DFT results

LDA run on GeSi2O6 [C222], -1% uniaxial strain along [001] finished: calculated E_g = 4.59 eV
EAM (force field) run on Fe4CoNi5 [P4/mmm, no. 123] finished: mean atomic volume = 11.3 Å^3/atom
PBEsol run on InGaAlSb3 [P3m1, no. 156], uniaxial strain ε = +1% along [1-100] finished: avg. transverse strain ε_T = -0.297 %
r2SCAN run on Ga4PAs3 [P-43m, no. 215] finished: lowest optical-branch frequency at the BZ center (negative for an imaginary mode) = 88.55 cm^-1
SevenNet-l3i5 (machine-learned potential) run on thortveitite (Sc2Si2O7), ε_biax = -1% in the (001) plane finished: mean atomic volume = 11.7 Å^3/atom [observed: unstrained Sc2Si2O7 (C2/m): volume 11.47 Å³/atom (diffraction)]
LDA run on CoNiSi4 [C2/m, no. 12], ε_biax = +2% in the (001) plane finished: calculated E_g = 0.00 eV
rVV10 run on WMo3S8 [P-6m2, no. 187] finished: mean atomic volume = 18.5 Å^3/atom
LDA run on vacancy-ordered double perovskite Cs2WCl6 [Fm-3m, no. 225] finished: density of states N(E) averaged over approximately E_F ± 0.2 eV = 1.275 states/eV per atom
HSE06@PBE run on CuPt-type InGaP2 finished: calculated E_g = 1.21 eV [observed: band gap 1.85 eV (CuPt-ordered, 298 K, ordered alloy, smallest gap observed)]
PBEsol run on InAl3O6 [R3, no. 146] finished: mean atomic volume = 9.5 Å^3/atom
r2SCAN run on PtTe2, atomically thin sheet, uniaxial ε = +2.25% along the shortest lattice translation finished: electron affinity = 4.09 eV
rigid-ion Morse (force field) run on ZnSiO3 [Pnma, no. 62] finished: Debye temperature Θ_D from the average sound velocity = 750.3 K
PET-MAD-S 1.6 (machine-learned potential) run on delta-AuSn [P63/mmc] finished: lowest optical-branch frequency at the BZ center (negative for an imaginary mode) = 47.10 cm^-1
PBE+U run on Pb2CaFeO4 [Pmmm] finished: density of states N(E) averaged over approximately E_F ± 0.2 eV = 0.070 states/eV per atom, DOS spin polarization near E_F = 40.86 %, maximum atom-resolved spin moment = 3.562 μB
PET-MAD-S 1.6 (machine-learned potential) run on Na5LiSe6 [P-62m, no. 189], uniaxial strain ε = +1.6% along [001] finished: mean atomic volume = 25.3 Å^3/atom
PBEsol run on Si3Ge5 [P3m1] finished: crystal density = 4.301 g/cm³, mean nearest-neighbor separation = 2.397 Å, unit-cell parameter a = 3.931 Å, c lattice constant = 12.91 Å, average Si-site bond length (4 nearest neighbors) = 2.398 Å
r2SCAN run on ThAu [Cmcm, no. 63], in the ThRh lattice finished: density of states N(E) averaged over approximately E_F ± 0.2 eV = 0.824 states/eV per atom, average Fermi velocity = 4.430 10⁵ m/s, G_VRH = 21.20 GPa, E_VRH = 60.57 GPa, ν (Hill average) = 0.428, polycrystalline longitudinal elastic wave velocity v_l = 3.318 km s⁻¹
LDA run on CoCuAl2 [P4/mmm, no. 123] (remark: doubtful: it includes the strain energy of another functional's geometry) finished: formation energy = -0.44 eV per atom
PET-OMat-S (machine-learned potential) run on PtNiCu6 [P4/mmm, no. 123], ε_biax = +1.5% in the (001) plane finished: mean atomic volume = 12.3 Å^3/atom
PET-OMat-S (machine-learned potential) run on In3AlAs4 [Pm] finished: total energy with respect to the Cm configuration with 42% unlike-atom pairs = 5.147 meV/atom
MACE-MPA-0 (machine-learned potential) run on PdIn [Pm-3m, no. 221] finished: polycrystalline longitudinal elastic wave velocity v_l = 3.636 km s⁻¹, polycrystalline transverse sound velocity = 1.516 km s⁻¹, Debye temperature Θ_D from the average sound velocity = 195.5 K
PBE run on BaCuTiO4 [I4mm], at 8 GPa finished: mean atomic volume = 12.5 Å^3/atom
PBE run on Ti3MoSi8 [C222, no. 21], ε_biax = +0.5% in the (001) plane finished: density of states N(E) averaged over approximately E_F ± 0.4 eV = 0.317 states/eV per atom
PET-MAD-S 1.6 (machine-learned potential) run on cubic BaTiO3, ε_biax = -1.6% in the (001) plane (remark: without LO-TO splitting) finished: ω_max(Γ) = 478 cm^-1 [observed: unstrained BaTiO3 (P4mm): highest zone-centre phonon 515 cm⁻¹ (single crystal, Raman)]
PBE run on Ti3VS5Se3 [P3m1, no. 156], in the Mo3VS5Se3 lattice finished: net spin moment = 0.07 μB/atom
Stillinger-Weber (force field) run on HgZnSe2 [R3m, no. 160] finished: mean atomic volume = 25.3 Å^3/atom
r2SCANh run on rhombohedral Al4C3, ε_biax = +4.5% in the (11-20) plane finished: calculated E_g = 1.83 eV [observed: unstrained Al4C3 (R-3m): band gap 2.0 eV (approximate value)]
LDA run on KAgI2 [P-3m1] (remark: without LO-TO splitting) finished: ω_max(Γ) = 148 cm^-1
LDA (VWN) run on Ba2TaTiO6 [Fm-3m, no. 225] finished: density of states N(E) averaged over approximately E_F ± 0.2 eV = 0.233 states/eV per atom
PBE run on Sr2SbVO6 [Pm], +1% uniaxial strain along [100] finished: mean atomic volume = 16.4 Å^3/atom
LDA run on MoPtSeTe3 [P3m1, no. 156] finished: density of states N(E) averaged over approximately E_F ± 0.2 eV = 0.534 states/eV per atom
r2SCAN run on GeBiSb3Se7 [P3m1, no. 156] finished: harmonic mean of the directional hole effective masses = 0.223 m0